Simulation summary

Within r2SCAN+rVV10, Rb3ZnCl5 (Fm-3m) is found to have a magnetization M of 0.0 μB/atom.

Within r²SCAN, ZrPtSi (P-62m) is found to have a magnetization M of 0.0 μB/atom.

Within r2SCAN+rVV10, RbSnVSe4 (P21) is found to have a magnetization M of 0.0 μB/atom.

As2Ni5O12 (C2/m) was studied in r²SCAN, where its magnetization M equals 0.0 μB/atom.

ordered Mg0.5Cd0.5GeP2 (I-4) was studied in r2SCAN+rVV10, where its magnetization M equals 0.0 μB/atom.

Sr2FeO3Cl (P4/nmm) was studied in r²SCAN, where its magnetization M equals 0.0 μB/atom.

Within r²SCAN, TaFe3 (P63/mmc) is found to have a magnetization M of 1.4 μB/atom.

Within r2SCAN+U, layered CrLiO2 (R-3m) is found to have a magnetization M of 0.0 μB/atom.

Within r2SCAN+U, Rb2NiPdF6 (P4/mmm) is found to have a magnetization M of 0.0 μB/atom.

Within r²SCAN, Heusler Rh2SnZr (Fm-3m) is found to have a magnetization M of 0.0 μB/atom.

AlHfTi (P6_3/mmc) was studied in r²SCAN, where its magnetization M equals 0.0 μB/atom.

Within r²SCAN, BaGe2Pd3 (P6/mmm) is found to have a magnetization M of 0.0 μB/atom.

Within GGA-PBE, ordered NaBr0.2Cl0.8 (I4/m) is found to have a magnetization M of 0.0 μB/atom.

F6NiSn (R-3) was studied in r2SCAN+U, where its magnetization M equals 0.0 μB/atom.

AsBrSr (Pnma) was studied in GGA-PBE, where its magnetization M equals 0.0 μB/atom.

Within r²SCAN, Au2Y (P6/mmm) is found to have a magnetization M of 0.0 μB/atom.

Within r2SCAN+U, CrO6Sb3 (Ima2) is found to have a magnetization M of 0.0 μB/atom.

Within r2SCAN+rVV10, Mg3Mn4O8 (R-3m) is found to have a magnetization M of 0.0 μB/atom.

Within r²SCAN, Li3Cu (R-3m) is found to have a magnetization M of 0.0 μB/atom.

Within r2SCAN+U, beta′-MoO3 (P21/c) is found to have a magnetization M of 0.0 μB/atom.

La2CuI2 (R-3m) was studied in r2SCAN+D3, where its magnetization M equals 0.2 μB/atom.

Within r²SCAN, LaAuAs2 (Pnma) is found to have a magnetization M of 0.0 μB/atom.

vacancy-ordered double perovskite Br6Cs2Pd was studied in r²SCAN, where its magnetization M equals 0.0 μB/atom.

In experiments on Co3S2Sn2 (R-3m), the saturation moment per atom is 0.12 μB (shandite, single crystal, 5 K, VSM hysteresis loop with fit). Co3S2Sn2 (R-3m) was studied in GGA-PBE, where its magnetization M equals 0.1 μB/atom.